DFT results

rSCAN run on LiF2H (R-3m) finished: volume per atom = 8.1 Å3/atom
GGA-PBEsol run on HfTi2VN4 (Cm) finished: volume per atom = 9.6 Å3/atom
r²SCAN run on Hf6CrSn2 (P-62m), +2.4% biaxial strain in the (10-10) plane finished: volume per atom = 21.3 Å3/atom
HSE run on ZrPdSi3 (P2/m) finished: volume per atom = 16.3 Å3/atom
EAM (force field) run on Co5Al (P4/mmm) (remark: doubtful: it relaxed to a cell whose proportions differ from the given one's by over 8%) finished: volume per atom = 12.0 Å3/atom
SCAN run on Hf2CSe (P6_3/mmc), +1.6% biaxial strain in the (0001) plane finished: volume per atom = 15.9 Å3/atom
HSE run on CoPd4Ni2Cu (P4mm) (remark: doubtful: it relaxed to a cell whose proportions differ from the given one's by over 8%) finished: volume per atom = 13.7 Å3/atom
GGA-PBEsol run on FeCoPd6 (P4/mmm), -0.75% biaxial strain in the (001) plane finished: volume per atom = 13.8 Å3/atom
PET-OMAD-S (machine-learned potential) run on Zn2Al3 (P-3m1) finished: volume per atom = 17.1 Å3/atom
MACE-MPA-0 (machine-learned potential) run on Hf2MoCo6Al3 (P4/mmm), +3.6% biaxial strain in the (001) plane finished: volume per atom = 13.5 Å3/atom
r²SCAN run on CuCAsS (R3m) finished: volume per atom = 20.6 Å3/atom
GGA-PBEsol run on UPt2In (Fm-3m) (remark: not the ground state) finished: volume per atom = 19.1 Å3/atom
HSEsol+SOC run on Au4Ag2In3 (C2/m) finished: volume per atom = 18.7 Å3/atom
PET-MAD-S 1.6 (machine-learned potential) run on Cs2TaOBr5 (I4mm), at 4.5 GPa finished: volume per atom = 27.9 Å3/atom
rev-vdW-DF2 run on GeSi4C (P3m1) finished: volume per atom = 17.1 Å3/atom
GGA-PBEsol run on NbMoNi3Al3 (Pmm2) finished: volume per atom = 13.2 Å3/atom
LDA run on indium monobismuthide (Fm-3m) finished: volume per atom = 29.1 Å3/atom; vs experimental value: InBi (P4/nmm): volume = 29.88 Å³/atom (diffraction)
PET-MAD-S 1.6 (machine-learned potential) run on Li2BeSnSe4 (I-4), at 1.5 GPa finished: volume per atom = 22.4 Å3/atom
PET-OMat-S (machine-learned potential) run on Pt5PdZn4 (P4/mmm) finished: volume per atom = 14.8 Å3/atom
HSE run on Fe3Co4Si2 (P-3m1) (remark: doubtful) finished: volume per atom = 11.4 Å3/atom
SevenNet-0 (machine-learned potential) run on Cd2Mg6S5Te3 (P3m1), +0.5% biaxial strain in the (0001) plane finished: volume per atom = 27.8 Å3/atom
rev-vdW-DF2 run on molybdenum(VI) fluoride (Pnma), -0.75% uniaxial strain along [001] finished: volume per atom = 14.5 Å3/atom; vs experimental value: unstrained MoF6 (Pnma): volume = 14.21 Å³/atom (diffraction)
HSE06+D3 run on PbIBr2 (C2/m) finished: volume per atom = 48.3 Å3/atom
rev-vdW-DF2 run on Sn3S2Se4 (P3m1) finished: volume per atom = 25.2 Å3/atom